Nb6SiC2N3 (Amm2)
functional: PBE
formation energy per atom: -0.52 eV atom⁻¹

KTaO₃ (#160)
functional: PBEsol
atomic volume: 12.6 Å³/atom
experimental value: KTaO3 (Pm-3m): volume = 12.69 Å³/atom (298 K, diffraction)

(112̄0) CdZnSe₂ surface (#156), thickness t = 8.2 Å
functional: PBEsol
ionization potential: 5.83 eV

MgScAlO₄ (#160), Pb substitutional on Al, substituted fraction x = 1/4
functional: RPBE
computed maximum gap around the Fermi energy: 2.209 eV
computed gap between the highest occupied and lowest unoccupied levels: 0.000 eV

(010) monoclinic Ga₂Se₃ surface, thickness t = 17.5 Å
functional: PBEsol
ionization potential: 5.37 eV

(110) diamond cubic Si surface (#227), film thickness: 11.5 Å, termination: H
functional: WC
ionization potential: 4.65 eV

In₃GaSe₄ (#6)
functional: PBE+D3(BJ)
atomic volume: 28.0 Å³/atom

Ga₄Sb₃P (#215), Se substitutional on Sb, doped with 16.7% selenium
functional: PBEsol+D3
electronic density of states near the Fermi level (within about 0.4 eV): 0.167 states/eV per atom

(100) TiPtSi₂ surface (#31), thickness t = 4.0 Å
functional: PBE
electronic density of states near the Fermi level (within about 0.2 eV): 0.569 states/eV per atom

Fe₃Co₂ (#166)
functional: EAM (force field)
atomic volume: 11.4 Å³/atom

Fe2TeSe (R-3m)
functional: PBEsol
remark: doubtful
atomic volume: 15.8 Å³/atom

(112̄0) InGaNAs surface (#160), thickness t = 7.2 Å
functional: LDA
electron affinity χ: 4.52 eV

ZnFe₇ (#123), middle dopant pair
functional: PET-OMat-S (machine-learned potential)
defect pairing energy (negative when pairing is favourable): -0.091 eV

Mg2Zn2Sn3GeO12 (R3)
functional: rigid-ion Morse (force field)
elastic stiffness coefficient c44: 47.40 GPa
highest Γ-point phonon frequency of the simulation cell: 783.7 1/cm
excess enthalpy over a mechanical mixture of R3 MgZnSn₂O₆ and R3 MgZnGe₂O₆: 12.83 meV/atom
Hill-averaged Poisson ratio: 0.312
longitudinal wave velocity of the polycrystalline aggregate: 6.395 km s⁻¹
transverse sound velocity v_t of the polycrystalline aggregate: 3.339 km s⁻¹

V₂CO₂ (#119)
functional: PBE+D3(BJ)
total magnetic moment per atom: 0.14 Bohr magnetons per atom

InGaBP₃ (#156), neutral B-site vacancy, 24-atom supercell, referenced to the pure elements
functional: MACE-MPA-0 (machine-learned potential)
ΔE_f: -0.09 eV

(100) In₂AlAs₂Sb surface (#44), thickness t = 6.5 Å
functional: PBE
electron affinity χ: 4.54 eV

HfZrN2 (Pmmn), (001) surface, 16.5 Å film
functional: r2SCAN
work function φ: 3.65 eV

zinc-blende SiGe
functional: SevenNet-l3i5 (machine-learned potential)
compression modulus: 79 GPa

(110) Mg₃ZnO₄ surface (#123), thickness t = 4.2 Å
functional: CHGNet 0.3.0 (machine-learned potential)
surface energy: 0.73 J/m2

TaWS₂Se₂ (#187), Bi substitutional on Ta, substituted fraction x = 1/4
functional: PET-OMAD-S (machine-learned potential)
remark: doubtful: it includes the strain energy of another functional's geometry
ΔE_sub: 4.41 eV

Cd₄SnSiO₈ (#12)
functional: PBEsol
computed band gap E_g: 0.31 eV

TaTi4C5 (R-3m)
functional: PBEsol
electronic density of states near the Fermi level (within about 0.4 eV): 0.215 states/eV per atom

PbGe3 (P-4m2), neutral Pb vacancy, 32-atom cell
functional: PBE
electronic density of states near the Fermi level (within about 0.4 eV): 0.313 states/eV per atom

NiAg₃In₈ (#89)
functional: PBE
theoretical density: 8.101 g/cm³
average nearest-neighbor distance: 2.836 Å
lattice constant a: 6.861 Å
c lattice constant: 5.665 Å
average distance from Ag to its 10 nearest neighbors: 2.956 Å
average distance from Ni to its 10 nearest neighbors: 2.837 Å

Li2HfF6 (P-31m), (11-20) surface, 10.1 Å film
functional: WC
computed direct band gap: 4.478 eV

Ni₂Cl₃Br (#12), 2D sheet, 1-layer-thick film
functional: rev-vdW-DF2
CBM effective mass: 1.77 m₀

YGa₂N₃ (#36)
functional: r²SCAN+rVV10
remark: doubtful: it includes the strain energy of another functional's geometry
formation energy per atom: -1.07 eV atom⁻¹

SnGeBi₄Te₈ (#12), 2D sheet, 1-layer-thick film
functional: rev-vdW-DF2
cleaving energy: 0.33 J/m2

(110) chalcopyrite CuGaS₂ surface, thickness t = 7.6 Å
functional: PBE
electron affinity χ: 3.99 eV

SnGeSSe (Pm), In substituting for Ge (next to 3 S), 1 in 8
functional: rVV10
ΔE_sub: 0.07 eV

IrCo₂Ag (#47)
functional: SevenNet-l3i5 (machine-learned potential)
compression modulus: 164 GPa